GaAl3N4 (P-43m), +1.5% (111) biaxial strain | DFT-PBEsol | volume: 11 Å³ per atom
FrCsRhF5 (Pmmm) | DFT-r2SCAN | volume: 23 Å³ per atom
HfRuCoSi (F-43m) | MACE-MPA-0 (machine-learned potential) | bulk modulus: 218 GPa
BaHBrCl (Pm), at 1 GPa | DFT-HSE06 | longest distance from Br to its first shell of neighbours: 3.811 Å | change in volume: -3.328 %
HfTa4NbC6 (P3m1) | DFT-PBEsol | bulk modulus: 324 GPa
YSc5WO12 (P1), +1% biaxial strain in the (001) plane | DFT-r2SCAN | volume: 12 Å³ per atom
HfV3N2 (Amm2), in the HfZr3N2 lattice | DFT-HSE06 | magnetic moment: 0.5 μB per atom
CN (Pnnm), +0.5% (010) biaxial strain | PET-OMAD-S (machine-learned potential) | mean lattice thermal conductivity at 300 K: 450.5 W/(m K) | mean lattice thermal conductivity at 300 K with a single isotope of each element: 459.4 W/(m K)
B3 AlSb, uniaxial [110] strain of +2%, laterally clamped | DFT-r2SCAN (remark: without LO-TO splitting) | highest zone-center phonon: 311 cm⁻¹; vs measured: unstrained AlSb (F-43m): highest zone-centre phonon 319 cm⁻¹ (infrared reststrahlen reflectivity)
rock-salt TaC (Fm-3m), +1.5% uniaxial strain along [111] | LAK | volume: 11 Å³ per atom; vs measured: unstrained TaC (Fm-3m): volume 11.04 Å³/atom (diffraction)
PdPbF6 (R-3) | MS2 (remark: doubtful: it includes the strain energy of another functional's geometry) | formation energy: -1.8 eV per atom
Ti2B (R-3m) | DFT-PBEsol (remark: without LO-TO splitting) | highest zone-center phonon: 560 cm⁻¹
CrSi2 (I4/mmm) | SevenNet-0 (machine-learned potential) (remark: without LO-TO splitting) | highest zone-center phonon: 438 cm⁻¹; vs measured: CrSi2 (P6422): highest zone-centre phonon 456 cm⁻¹ (single crystal, 295 K, circularly polarised Raman)
Y2Ni2Ga (Immm) | DFT (LDA) | calculated band gap: 0.0 eV
TiIn (P4/mmm) | PBEsol+DMFT | largest lasting moment of a d shell in the paramagnet: 0.400 μB | largest instantaneous moment of a d shell: 1.690 μB | mass enhancement of the quasiparticles: 1.430
WMoPt4 (P4/mmm), +0.8% uniaxial deformation along [001] | SevenNet-l3i5 (machine-learned potential) | volume: 16 Å³ per atom